Compound  Symmetry  measured  Theory  Atomic volume [A^3/atom]
Hf2NbMn8Al  P3m1  -  r²SCAN  14.9
BaMn₃O₆  #5  -  r²SCAN  12.2
As₃Fe₂Ti₄  #38  -  r²SCAN  14.6
CaMg23Zn8S32  P-42m  -  r2SCANh  22.1
Ge₁₅Se₈TcTe₈  #1  -  r²SCAN  25.6
A15 Cr₃Ir  -  volume = 12.71 Å³/atom (diffraction)  r²SCAN  13.1
Au₅Pd₄  #139  -  r²SCAN  16.3
Ni₆WZn  #65  -  r²SCAN  11.3
Mo₂O₁₃V₄  #1  -  r2SCAN+U  12.4
Cd₂MgSe₄Zn  #82  -  r²SCAN  26.5
Li3OsO4  Cmmm  -  r²SCAN  8.7
IrLa₅Se₄  #87  -  r²SCAN  28.7
Sc₄SnTe₄  #12  -  r2SCAN+rVV10  27.8
Cu₂Se₄SiZn  #31  -  r²SCAN  21.1
AsIn₅P₄  #82  -  r2SCAN+rVV10  26.0
MnO₈W₂Y  #7  -  r2SCAN+U  12.1
CaO₃Si  #140  CaO3Si (P-1): volume = 13.36 Å³/atom (diffraction)  HSE06  9.1
BiS₄Sc₆  #63  -  r2SCAN+rVV10  19.5
Ba₂Ga  #62  -  vdW-DF3-opt2  43.8
MnNi₄Zn₃  #166  -  r²SCAN  11.8
scheelite-type CaMoO4  I41/a  volume = 12.99 Å³/atom (298 K, diffraction)  r2SCAN+rVV10  12.8
CuSb₂Y  #129  -  r2SCAN+rVV10  22.5
HfTe₃  #11  -  vdW-DF-cx  28.0
6H-BaFeO3  P63/mmc  BaFeO3 (R3m): volume = 13.08 Å³/atom (293 K, diffraction)  r²SCAN  12.5
Mn₂Ni₉W  #123  -  r²SCAN  11.4
smithsonite (ZnCO3)  R-3c  volume = 9.39 Å³/atom (diffraction)  r2SCAN+rVV10  9.2
Co₂NZr₆  #14  -  r²SCAN  18.1
Br₄Rb₆S  #167  -  r2SCAN+rVV10  39.2
SSc₂Te  #160  -  r²SCAN  21.1
CsCl-type ScZn  -  volume = 18.80 Å³/atom (diffraction)  r²SCAN  18.5
N₃Ta₂  #206  -  r²SCAN  11.6
Ba₂InSbTe₅  #62  volume = 35.34 Å³/atom (153 K, diffraction)  r²SCAN  38.3